Computed values

Calculations on monoclinic KNaH$_2$S$_2$ [#6] with GW (G0W0 from LDA) yield a calculated band gap of 4.9 eV.
With GW (G0W0 from PBE), we obtain for orthorhombic ZrSnO$_4$ [#65] a calculated band gap of 3.4 eV.
Calculations on an isolated sheet of ordered SnS$_{0.5}$Se$_{1.5}$ with HSEsol yield a calculated band gap of 1.5 eV.
With r²SCAN, we obtain for delafossite AuAlO$_2$ [#166] (relaxed from R$\bar{3}$m) a calculated band gap of 1.0 eV.
With HSE06@PBE, we obtain for willemite-II silicon nitride ([111] axis strained uniaxially by -2.4%) a calculated band gap of 5.3 eV. Measurements on unstrained Si3N4 (amorphous) find a band gap of 5.0 eV (298 K).
With HSE06@PBE, we obtain for trigonal Ca$_2$PbF$_6$ [#164] a calculated band gap of 6.1 eV.
Calculations on rhombohedral HgGeSb$_2$ [#160] (+1.6% strain along the [0001] axis, no transverse cell relaxation) with GGA-PBEsol yield a calculated band gap of 0.0 eV.
Calculations on tetragonal BaSnZr$_2$O$_6$ [#123] (under 8 GPa pressure) with GGA-PBEsol yield a calculated band gap of 3.1 eV.
With HSE06@PBE, we obtain for trigonal ordered Ga$_{0.75}$Al$_{0.25}$N [#156] (-2.25% strain along the [0001] axis, no transverse cell relaxation) a calculated band gap of 3.6 eV. In the lab, Ga0.75Al0.25N (alloy) shows an optical gap of 4.2 eV (film, nanostructure, 10 K, approximate absorption edge, waveguide layer in GaN quantum dot heterostructure, photoluminescence excitation).
Calculations on tetragonal Fe$_3$Co$_2$ [#139] (+2.25% equibiaxial strain in (001)) with r²SCAN yield a calculated band gap of 0.0 eV.
Calculations on CdI2-type manganese(II) iodide with DFT-LDA (remark: not the ground state) yield a calculated band gap of 0.6 eV. In experiments on MnI2 (P-3m1), the band gap is 4.4 eV (film, 1 layer, scanning tunnelling microscopy and spectroscopy).
With WC, we obtain for orthorhombic PNbO$_4$ [#63] a calculated band gap of 0.0 eV.
Calculations on K2Hg2BiSb [P-6m2] (at 3 GPa) with DFT-LDA yield a calculated band gap of 0.0 eV.
Calculations on Ge2SiC [Pmm2] (at 12 GPa) with vdW-DF-cx yield a calculated band gap of 0.0 eV.
Calculations on trigonal Ru$_3$Co$_2$Ni [#164] (using the Fe$_3$Co$_2$Ni cell parameters) with DFT-LDA yield a calculated band gap of 0.0 eV.
Calculations on orthorhombic ordered InP$_{0.4}$As$_{0.6}$ [#44] (+0.75% equibiaxial strain in (010)) with HSE yield a calculated band gap of 0.6 eV. Measurements on InP0.4As0.6 (alloy, F-43m) find a band gap of 0.79 eV (film, 77 K, photoluminescence).
Calculations on Mg2Zn5STe6 [R3m] (on the lattice of Cd2Zn5STe6) with GGA-PBE yield a calculated band gap of 0.6 eV.
Calculations on trigonal LaScTe$_3$ [#156] (using the LaAlTe$_3$ cell parameters) with B3PW91 yield a calculated band gap of 1.8 eV.
Calculations on Hg$_{6}$MgSSeTe$_{6}$Zn [R3m] ((0001) biaxial strain, ε = -1.5%) with GGA-PBEsol yield a calculated band gap of 0.0 eV.
Calculations on monoclinic SnPtSe$_4$ [#13] with rev-vdW-DF2 yield a calculated band gap of 0.0 eV.
Calculations on InGaO3 [R-3] (+2% biaxial strain in the (0001) plane) with PBEsol+D3(BJ) yield a calculated band gap of 1.5 eV. When unstrained InGaO3 (β-Ga2O3 type, C2/m) is measured, the band gap is 3.3 eV (approximate).
Calculations on monoclinic ordered Ge$_{0.25}$Si$_{0.75}$ [#8] with HSE06@PBE yield a calculated band gap of 1.1 eV.
Calculations on tetragonal ordered Ta$_{0.5}$Nb$_{0.5}$S$_4$ [#89] (under +3.6% shear between [100] and [001]) with TPSS yield a calculated band gap of 0.0 eV.
Calculations on an isolated sheet of indium(I) bromide (InBr) with DFT-LDA yield a calculated band gap of 2.2 eV.
Calculations on tetragonal ordered Mo$_{0.5}$W$_{0.5}$O$_3$ [#99] (+2.4% equibiaxial strain in (110), other strain components zero) with WC (remark: doubtful: the cells may differ in a second way, such as a distortion that only some of them made, so their differences needn't come from the stated change) yield a calculated band gap of 0.4 eV.
Calculations on rhombohedral MgCdZn$_3$O$_5$ [#160] with GGA-PBE yield a calculated band gap of 0.5 eV.
Calculations on ThAu2Ge2 [P4/nmm] with r2SCAN+SOC yield a calculated band gap of 0.0 eV.
With HSE06@PBE, we obtain for monoclinic lithium niobate (LiNbO$_3$) [#12] a calculated band gap of 5.5 eV. Measurements on LiNbO3 (R3c) find a band gap of 4.0 eV (approximate value).
Calculations on gallium nitride (GaN) with GW (G0W0 from PBE) yield a calculated band gap of 3.1 eV. Experimentally, it has a band gap of 3.39 eV (wurtzite, 298 K).
Calculations on an isolated sheet of Sn$_3$S$_4$Se$_2$ (strained +0.5% along both in-plane axes) with HSE06@PBE yield a calculated band gap of 1.8 eV.
Calculations on rhombohedral Pb$_2$Sn$_2$S$_3$Se [#160] (under +1.8% shear between [0001] and [1$\bar{1}$00]) with GGA-PBE yield a calculated band gap of 0.3 eV.
With GGA-PBEsol, we obtain for AuITe$_{2}$ [Pmma] (uniaxial strain ε = -0.8% along [010]) a calculated band gap of 0.0 eV.